DFT results

Within DFT (PBEsol), the (100) surface plane of RhIrBaP2 in I-4m2 (3.9 Å thin film) (remark: doubtful: the cells may differ in a second way, such as a distortion that only some of them made, so their differences needn't come from the stated change) is found to have a surface energy of 1.25 J/m2.
The (010) surface of CdZn3S3Se in Cm (9.8 Å film) was studied in PET-OMat-S (machine-learned potential), where its surface energy equals 0.31 J/m2.
Within DFT-LDA, α-MoFeO4 in C2/m (remark: doubtful: it includes the strain energy of another functional's geometry) is found to have a formation energy of -2.07 eV/atom. In experiments on MoFeO4 (C2/m), the formation enthalpy is -1060 kJ/mol (298 K, Kubaschewski's thermochemical tables).
The (101) surface plane of Ga3VHf4 in I4/mcm (11.6 Å thin film) was studied in HSEsol (remark: doubtful: it includes the strain energy of another functional's geometry), where its surface energy equals 2.16 J/m2.
Within MS0, a 2D sheet of Y2O2BrI in P4mm (layer number N = 1) is found to have a mean electron effective mass of 3.20 m_e.
Within HSE12, the (100) surface plane of IrCs2Cl4Br2 in I4/mmm (14.8 Å thin film) (remark: doubtful: this k-mesh is coarse for a metal) is found to have an electron affinity of 5.84 eV.
Cd replacing Sn in SnAuPd2 in P4/mmm (on 1 of 8 sublattice sites) was studied in HSE06 hybrid DFT, where its substitution energy equals -0.24 eV.
Within DFT (PBEsol), W3MnB8 in Pm is found to have a volume of 8.7 Å³/atom.
A neutral Cu vacancy (7-fold site) in ScCu9Al2 in C2/m (36-atom cell) was studied in r2SCAN+D3(BJ)-ATM (remark: doubtful: a label or description may not fit the structure that was computed), where its density of states within about 0.4 eV of the Fermi level equals 0.422 states/eV per atom.
Pd3LaGe in Imma was studied in DFT (PBEsol), where its lattice constant a equals 5.439 Å, its lattice constant b equals 8.573 Å, its lattice constant c equals 8.337 Å, its density equals 9.069 g/cm³, its mean distance to the nearest neighbour equals 2.609 Å and its mean distance from Ge to its 6 nearest neighbours equals 2.493 Å.
A neutral Si-site vacancy (site 2 of 3) in GeSi5C5Sn in P2 (supercell size: 24 atoms, reference: pure elements) was studied in HSE06 hybrid DFT (remark: doubtful: it includes the strain energy of another functional's geometry), where its formation energy equals 2.53 eV.
Within DD-r2SCANH, Rh4InLiO8 in F-43m is found to have a computed widest gap near the Fermi level of 2.293 eV and a computed gap between filled and empty levels of 2.293 eV.
Within DFT (PBEsol), Ga replacing In in CsCl-type InRh (on 1 of 16 sublattice sites) is found to have a substitution energy of -0.26 eV.
A 2D sheet of Bi3Te4 was studied in r2SCAN meta-GGA, where its lattice constant a equals 4.567 Å and its height between the outermost atoms equals 10.82 Å.
Within TASK, Cd2HgTe3 in Cc is found to have a computed band gap of 1.15 eV.
Within rev-vdW-DF2, a neutral Ga-site vacancy in Ga2Ni9Mo in P4/mmm (48-atom simulation cell) is found to have a density of states within about 0.4 eV of the Fermi level of 0.874 states/eV per atom.
Sr substituting for Ba in Ba4Sb3 in I-43d (1 in 16) was studied in HSE12, where its density of states within about 0.4 eV of the Fermi level equals 0.790 states/eV per atom.
Hf replacing Zr (next to 3 Mg, 3 Sc and 6 Zr) in Zr2ScMg3 in C2/m (on 1 of 12 sublattice sites) was studied in DFT (PBEsol), where its density of states within about 0.4 eV of the Fermi level equals 0.911 states/eV per atom.
Within DFT (PBEsol), Cd2Zn2Hg2S5Te in P1 is found to have a hole mass (harmonic mean over directions) of 0.202 m_e and an energy of mixing from Cd2Zn4S5Te and Cd2Hg4S5Te in the P3 structure of 3.921 meV/atom.
A (100) thin film of Hf4Se (~8 Å thick) was studied in r2SCAN meta-GGA, where its work function equals 3.16 eV.
Within TASK, Cu replacing Sb (5-fold site) in stibnite Sb2S3 in Pnma (on 1 of 16 sublattice sites) is found to have a net spin moment of the cell of 1.993 μB and a largest spin moment on one atom of 0.534 μB.
Within DFT-LDA, the (10-10) surface plane of Al5Ag in P-3m1 (9.9 Å thin film) is found to have a work function of 4.31 eV.
The (001) surface plane of Ti6C2N in P42/mnm (9.2 Å thin film) was studied in r2SCAN meta-GGA, where its surface energy equals 3.18 J/m2.
Within r2SCAN meta-GGA, AuAg3Cs6I2 in C2 (remark: doubtful) is found to have a hole mass (harmonic mean over directions) of 1.138 m_e.
The (100) surface plane of GaMgNO in Pca21 (5.6 Å thin film) was studied in HSE06 hybrid DFT, where its electron affinity equals 2.81 eV.
Within DFT (PBEsol), Fe replacing Ru (site 1 of 4) in Al8CoRu7 in Cmmm (on 1 of 14 sublattice sites) (remark: doubtful) is found to have a net spin moment of the cell of 2.099 μB.
The (010) surface plane of AuTe2Cl in Cm (4.0 Å thin film) was studied in r2SCAN meta-GGA (remark: doubtful), where its density of states within about 0.2 eV of the Fermi level equals 0.032 states/eV per atom.
S replacing C (site 3 of 3) in Al2TaTi4C3 in R3m (on 1 of 12 sublattice sites) was studied in HSE06 hybrid DFT (remark: doubtful: it includes the strain energy of another functional's geometry), where its substitution energy equals 0.11 eV.
Within SevenNet-0 (machine-learned potential), Ti substituting for Mn in MnCoPd3Ni3 in P4mm (1 in 4) is found to have a substitution energy of -2.32 eV.
Within r2SCAN+rVV10, Zr substituting for Ti in Ti2MnF9 in P-3m1 (25% Zr) is found to have a net spin moment of the cell of 12 μB and a largest spin moment on one atom of 4.391 μB.
The (110) surface plane of SnSr2O4 in Cmce (13.0 Å thin film) was studied in HISS, where its computed smallest direct gap equals 4.888 eV. As measured, bulk SnSr2O4 (Cmce) has an optical gap of 4.6 eV (roughly, at an unstated temperature, by optical absorption).
Within r2SCAN meta-GGA, Pb substituting for Sb in La4SbSe3 in I4/mmm (1 in 5) is found to have a lattice constant a of 6.245 Å, a lattice constant c of 12.46 Å, a mean distance from the doped site to its 6 nearest neighbours of 3.146 Å and a change in volume per atom of 0.310 %.